Calculated properties

r2SCAN meta-GGA run on PdIn3 [#63] finished: formation energy from the elements = -0.20 eV atom⁻¹
DFT (PBEsol) run on ScGeS [#129], same cell size and shape as YGeS finished: electronic density of states near the Fermi level (within about 0.2 eV) = 0.364 states/eV per atom, free-carrier plasma energy averaged over all directions = 5.374 eV, in-plane Drude plasma frequency = 6.474 eV, ħω_p,c = 1.681 eV, direction-averaged ρλ = 15.24 10⁻¹⁶ Ω m², resistivity–mean free path product in the basal plane = 10.90 10⁻¹⁶ Ω m²
MVS run on Mg3Cd2HgSe6 [#156], same cell size and shape as Mg3Cd2HgS6 finished: calculated band gap = 2.30 eV
r2SCAN meta-GGA run on Zr2Ag [#71] finished: volume = 21.3 Å³ per atom [experiment: Zr2Ag (I4/mmm): volume 21.08 Å³/atom (diffraction)]
PET-OMat-S (machine-learned potential) run on HfTa3Nb4 [#123] finished: volume = 18.7 Å³ per atom
r2SCAN meta-GGA run on ordered In0.5Al0.25Ga0.25S [#8], +0.5% (010) biaxial strain (remark: without LO-TO splitting) finished: highest optical phonon frequency at Γ = 462 1/cm
N12 run on CaAl2B2O7 [#155] finished: volume = 12.9 Å³ per atom
MACE-MPA-0 (machine-learned potential) run on AgAlTe2 [P42/m] finished: volume = 38.2 Å³ per atom [experiment: AgAlTe2 (I-42d): volume 29.31 Å³/atom (diffraction)]